In experiments on ZrN (Fm-3m), the bulk modulus is 216 GPa (single crystal, from measured single-crystal elastic constants). When ZrN (space group P6₃/mmc, No. 194) is calculated with DFT (PBEsol), the bulk modulus B_0 is 265 GPa.
We ran MACE-MPA-0 (machine-learned potential) on SnGeS2 (space group R-3m) and found that its bulk modulus B_0 is 65 GPa.
We ran PET-OMAD-S (machine-learned potential) on PbIn₃ (space group Cmmm, No. 65) (remark: doubtful) and found that its bulk modulus B_0 is 42 GPa.
We ran SevenNet-l3i5 (machine-learned potential) on inverse perovskite PbBa₃O and found that its bulk modulus B_0 is 38 GPa.
Measurements on ZnO (zincite, P63mc) find a bulk modulus of 141.1 GPa (adiabatic). We ran vdW-DF-C09 on ZnO (space group F4̄3m, No. 216) and found that its bulk modulus B_0 is 154 GPa.
When inverse perovskite BaLiH₃ is calculated with PBE+D4, the bulk modulus B_0 is 39 GPa.
When In₆P₅As (space group P4̄m2, No. 115) is calculated with SevenNet-0 (machine-learned potential), the bulk modulus B_0 is 56 GPa.
When HgZnS2 (space group P63mc) is calculated with Stillinger-Weber (force field), the bulk modulus B_0 is 87 GPa.
When half-Heusler MnCoSb is calculated with DFT (PBEsol), the bulk modulus B_0 is 140 GPa.
When Al₄AuMn (space group I422, No. 97) is calculated with SevenNet-0 (machine-learned potential) (remark: doubtful: it relaxed to a cell whose proportions differ from the given one's by over 8%), the bulk modulus B_0 is 99 GPa.
When Co7FeNi8 (space group Fmmm) is calculated with MEAM (force field), the bulk modulus B_0 is 205 GPa.
We ran DFT-LDA on MoO₃ (space group Pm3̄m, No. 221) and found that its bulk modulus B_0 is 238 GPa.